Calculated properties

Formula, Space group, System, Theory, Remark, Result, experiment
TiRh, "P4/mmm, No. 123", -, revPBE, -, spin magnetic moment of Ti 0.00 μB, -
olivine LiFePO₄, -, -, revPBE+D3, D3 may have made this false, formation enthalpy -1.95 eV/atom, "formation enthalpy -1616 kJ/mol, or -2.393 eV/atom (high-temperature drop calorimetry)"
Mn₃Ta₂O₈, "I4₁/a, No. 88", -, r²SCANh, in its own antiferromagnetic order, net spin moment 0.00 μB/atom, -
tetragonal CsAuI₃ perovskite, "I4/mmm, No. 139", -, vdW-DF-cx, -, formation enthalpy -0.72 eV/atom, -
YbIn₃, "Pm3̄m, No. 221", -, SCAN, -, formation enthalpy -0.52 eV/atom, -
rutile RuO₂, -, -, r²SCAN+D4, in its own antiferromagnetic order, net spin moment 0.00 μB/atom, -
manganocolumbite (MnNb₂O₆), -, -, PBE+U, in its own antiferromagnetic order, net spin moment 0.00 μB/atom, -
Mn₃Si, "Fm3̄m, No. 225", -, r²SCAN+rVV10, -, E_coh 4.04 eV/atom, -
Ca₄PrO(BO₃)₃, "Cm, No. 8", -, r²SCANh, -, unit-cell parameter a 8.127 Å; b lattice parameter 15.980 Å; unit cell dimension c 3.613 Å; lattice parameter β 101.44 degrees, "a = 8.135, b = 16.067, c = 3.602 Å (295 K, powder XRD, on the paper's own axes)"
Mn3Sn, P63/mmc, -, r²SCANh, -, formation enthalpy -0.05 eV/atom, -
RbSn₂Br₅, "I4/mcm, No. 140", -, optB86b-vdW, -, mean atomic volume 31.5 A^3/atom, -
Ca3Al2Si3O12, Ia-3d, -, revPBE+D3, -, electronic part of the relative permittivity (εel) 3.22, -
Ni₂SiO₄ spinel, -, -, r²SCANh, -, spin magnetic moment of Ni 1.70 μB, "Ni2SiO4 (Pnma): ordered moment 2.03 μB (for Ni, 2 K, neutron powder diffraction)"
rhombohedral Bi2Te3, R-3m, -, BLYP, it relaxed far from the starting structure, computed band gap 0.83 eV, "band gap 0.14 eV (rhombohedral, ceramic, 300 K, FTIR optical absorption)"
YCd₄O(BO₃)₃, "Cm, No. 8", single point on the r2SCAN geometry, G₀W₀@HSE06, -, computed band gap 4.84 eV, -
GdAs, Fm-3m, -, B3LYP, -, formation enthalpy -1.72 eV/atom, formation enthalpy -74.4 kcal/mol (NaCl structure)